In2TeS (R-3m), at 0.5 GPa / DFT (PBE) / dilatation ΔV/V: -1.068 %
TaNbP2 (P-6m2), pressurized to 4 GPa / PBE+rVV10L / electronic DOS in a window of about ±0.2 eV centered on the Fermi energy: 0.167 states/eV per atom / average Fermi velocity: 3.697 10⁵ m/s
TiO2 (P6_222) / DFT (PBE) / formation energy per atom: -3.07 eV/atom; vs experiment: TiO2 (rutile, P42/mnm): formation enthalpy = -218 kcal/mol
hexagonal Na3Bi (P6_3/mmc) / DFT-LDA / bulk modulus B: 21 GPa
Sn2PtSe6 (P-3m1), pressurized to 1.5 GPa / PBE+D3(BJ) / dilatation ΔV/V: -3.551 %
WTiO4 (Cmmm), +0.8% uniaxial strain along [010] / DFT (PBE) / V/N: 11.1 Å³ per atom
SnGe (F-43m), (001) biaxial strain, ε = +3% / DFT (PBEsol) / electronic DOS in a window of about ±0.2 eV centered on the Fermi energy: 0.069 states/eV per atom / strain energy E_s: 12.07 meV per atom / average of the two in-plane principal stresses (tension taken as positive): 2.217 GPa
C15 MgZn2 (Fd-3m) / DFT (r2SCAN) / electronic DOS in a window of about ±0.2 eV centered on the Fermi energy: 0.207 states/eV per atom
Td-TaIrTe4 / r²SCAN+D3(BJ) / distance from Te to its farthest first-shell neighbor: 2.901 angstrom
SnCd3Zn2O6 (P3m1) / DFT (PBE) / formation energy per atom: -1.08 eV/atom
BPO4 (C2) / MACE-MPA-0 (machine-learned potential) / V/N: 11.5 Å³ per atom; vs experiment: BPO4 (P3121): volume = 9.48 Å³/atom (diffraction)
GaAl3O6 (Cm), +1.2% shear, axes [100] and [010] / PET-MAD-S 1.6 (machine-learned potential) / strain energy E_s: 0.526 meV per atom / τ: 1.468 GPa
MoSeTe (P-6m2) / PBE+D3(BJ) (remark: without LO-TO splitting) / highest-frequency Γ mode without LO–TO splitting: 336 cm-1
BaAl4 (I4/mmm) / DFT-LDA / electronic DOS in a window of about ±0.2 eV centered on the Fermi energy: 0.272 states/eV per atom
orthorhombic perovskite BaTiO3, pressurized to 5 GPa / DFT (PBEsol) / lattice parameter along the a axis: 3.932 angstrom / cell parameter along the b axis: 5.580 angstrom / unit-cell parameter c: 5.584 angstrom / theoretical density: 6.322 g/cm³ / average distance from each atom to its closest neighbor: 2.082 angstrom / minimum first-shell coordination distance d_min of Ba: 2.745 angstrom; vs experiment: BaTiO3 (Amm2): a = 3.99, b = 5.669, c = 5.682 Å (diffraction, on the paper's own axes); BaTiO3 (P4mm) at ambient pressure: density = 6 g/cm³ (300 K)
Ca2SnTeO6 (C2/m) / SevenNet-l3i5 (machine-learned potential) / V/N: 13.7 Å³ per atom
CdPbSeTe (P3m1) / DFT (PBE) (remark: without LO-TO splitting) / highest-frequency Γ mode without LO–TO splitting: 155 cm-1
Ca2ZnN2 (I4/mmm) / DFT (PBEsol) (remark: doubtful) / average ε_∞: 6.447 / direction-averaged n(0): 2.539
hcp Zn (P63/mmc) / DFT-LDA / V/N: 13.6 Å³ per atom; vs experiment: volume = 15.21 Å³/atom (diffraction)
MoGeSi (I4mm), -0.75% uniaxial strain along [001] / DFT (PBE) / V/N: 14.5 Å³ per atom
GeSb2Te4 (I-4m2) / DFT (PBEsol) / V/N: 30.5 Å³ per atom
MgZrO3 (Cm), -1.2% biaxial strain in the (001) plane / DFT (PBE) (remark: doubtful) / conduction-band effective mass: 1.63 mₑ
Al2AsSb (R3m), pressurized to 2 GPa / GW (G0W0@PBEsol) / theoretical E_gap: 1.32 eV
AgAlSb4O12 (P2/m) / DFT (PBE) (remark: doubtful) / electronic DOS in a window of about ±0.4 eV centered on the Fermi energy: 0.061 states/eV per atom